compound & space group & system & experimental value & functional & remark & result \\
\hline
Zr2VSe6 & - & sheet & - & r²SCAN+D3(BJ)-ATM & - & work function 5.87 eV \\
La$_3$Cu & P4/mmm & (110) slab, film 10.3 angstroms in thickness & - & optB88-vdW & - & density of states within about 0.2 eV of the Fermi level 1.286 states/eV per atom \\
Ca$_4$Cu & P$\bar{4}$2$_1$c & - & - & optB86b-vdW & - & density of states within about 0.4 eV of the Fermi level 0.984 states/eV per atom \\
VFe4AlSi2 & R-3m & (11-20) surface, 5.9 Å film & - & r²SCAN & - & surface energy 2.89 J/m² \\
V$_4$C$_3$Si & P6$_3$/mmc & tantalum-for-vanadium substitution (Ta$_{\mathrm{V}}$) (6-fold site), 4.17% Ta-doped & - & HSE & - & density of states within about 0.4 eV of the Fermi level 0.450 states/eV per atom \\
ordered W$_{0.5}$Mo$_{0.5}$S$_2$ & Pc & 2D form, 2 ML & W0.5Mo0.5S2 (alloy, P63/mmc): band gap 2.2 eV (1 layer, 300 K, scanning tunnelling spectroscopy) & HSEsol & - & calculated band gap 1.99 eV \\
BaSrSH$_2$ & C2/m & - & - & r²SCAN & - & hole mass (harmonic mean over directions) 0.665 m_e; shear modulus (Hill average) 24.21 GPa; Young's modulus (Hill average) 60.15 GPa; energy of mixing from Ba2SH2 and Sr2SH2 in the P-3m1 structure 11.82 meV/atom; Poisson's ratio (Hill average) 0.242; longitudinal speed of sound in a polycrystal 4.409 km/s \\
Ta$_3$Pd & Cmmm & - & - & GGA-PBEsol & - & lowest optical phonon at the zone centre (negative if imaginary) 62.06 cm⁻¹ \\
ordered CuIn$_{0.5}$Al$_{0.5}$O$_2$ & Pmma & neutral vacant indium site (Va$_{\mathrm{In}}$), 32-atom supercell & - & r²SCAN & - & net spin moment of the cell 3 μB; largest spin moment on one atom 0.294 μB \\
SrPt$_2$Cd$_4$ & P4$_2$/mnm & neutral vacant strontium site (Va$_{\mathrm{Sr}}$), vs. pure elements, 28 atoms/cell & - & r²SCAN & - & defect formation energy 3.67 eV \\
InGa$_5$PSb$_5$ & P3m1 & neutral vacant gallium site (Va$_{\mathrm{Ga}}$) (site 5 of 5), vs. pure elements, 36 atoms/cell & - & SevenNet-l3i5+D3(BJ) (machine-learned potential) & - & defect formation energy 0.98 eV \\
BaYAuTe$_3$ & Cmcm & - & - & HSE & - & median energy of the optical transitions 4.415 eV \\
IrCu$_3$Al$_6$ & - & thin film exposing the (11$\bar{2}$0) face, approx. thickness 8 Å, Ti instead of the outermost Al & - & DFT-LDA & - & net moment 0.00 μB per atom \\
YSc$_4$AlN$_6$ & Cm & neutral antisite yttrium on the scandium sublattice (Y$_{\mathrm{Sc}}$) (site 2 of 4), vs. pure elements, 24 atoms/cell & - & SCAN & doubtful: it includes the strain energy of another functional's geometry & defect formation energy 1.02 eV \\
B3N2As & I-4m2 & (100) surface, 5.7 Å film & - & r²SCAN & - & mean distance to the nearest neighbour 1.598 Å; distance between the film's outermost nuclei 4.857 Å; shortest distance between two atoms 1.463 Å \\
YNi$_2$Sb$_2$ & P4/nmm & (100) slab, film 8.7 angstroms in thickness & - & GGA-PBEsol & - & surface energy 0.89 J/m² \\
NpSb & Fm-3m & - & a = 6.254 Å (diffraction) & GGA-PBEsol & - & lattice constant a 6.119 Å \\
SnSi$_4$CGe$_4$ & I$\bar{4}$m2 & neutral tin self-interstitial (Sn$_{\mathrm{i}}$), vs. pure elements, 50 atoms/cell & - & BLYP & doubtful: it includes the strain energy of another functional's geometry & defect formation energy 5.33 eV \\
Hf$_2$PtSe$_3$Te$_3$ & Cm & 2D form, 2 ML & - & rVV10 & - & ionization potential 5.02 eV \\
RhPdIn2 & P4/mmm & Cd substituting for In, 1 in 16 & - & HSE & - & substitution energy 0.10 eV \\
Ba$_3$Pd$_2$Cu$_2$ & C2/m & (010) slab, film 4.4 angstroms in thickness & - & r²SCAN & - & density of states within about 0.2 eV of the Fermi level 0.505 states/eV per atom \\
Si$_5$C & P2/m & - & - & r²SCAN & - & lattice constant a 6.271 Å; lattice constant b 3.572 Å; lattice constant c 8.841 Å \\
Pt5Au4 & I4/mmm & (110) surface, 12.0 Å film & - & r²SCAN & - & work function 5.53 eV \\
InAl4Sb5 & I-4m2 & neutral Al-on-Sb antisite (site 3 of 3), 30-atom cell, from the pure elements & - & PET-OMat-S (machine-learned potential) & - & defect formation energy 2.26 eV \\
NaScAg$_2$Cl$_6$ & R3 & mercury-for-silver substitution (Hg$_{\mathrm{Ag}}$) (site 2 of 2), 1 out of 8 & - & r²SCAN & - & substitution energy 0.97 eV \\
SbGaSe2Te & Pm & sheet, 1 layer & - & r²SCAN+D3(BJ) & - & cleavage energy 0.30 J/m² \\
tetragonal Pt$_3$Al & P4/mbm & tungsten-for-platinum substitution (W$_{\mathrm{Pt}}$) (site 3 of 3), 1 out of 24 & - & GGA-PBEsol & doubtful: the cells may differ in a second way, such as a distortion that only some of them made, so their differences needn't come from the stated change & density of states within about 0.4 eV of the Fermi level 0.522 states/eV per atom \\
Sn$_2$BiSbTe$_5$ & Cm & (010) slab, film 6.2 angstroms in thickness & - & GGA-PBEsol & - & electron affinity 3.77 eV \\
ScCu$_5$Ga$_7$ & C2 & neutral vacant gallium site (Va$_{\mathrm{Ga}}$) (next to 6 Cu, 7 Ga and 1 Sc), 26-atom supercell & - & HSE12 & - & density of states within about 0.4 eV of the Fermi level 0.221 states/eV per atom \\
Hf$_2$Zr$_2$N$_3$ & Cm & sulfur-for-nitrogen substitution (S$_{\mathrm{N}}$) (site 3 of 6), 1 out of 18 & - & MACE-MPA-0 (machine-learned potential) & - & substitution energy 2.10 eV \\
Mn$_2$ZnAl & P4/mmm & - & - & DFT-LDA & - & net moment 1.28 μB per atom \\
MgZnPt6 & Fm-3m & - & - & r²SCAN & - & calculated band gap 0.00 eV \\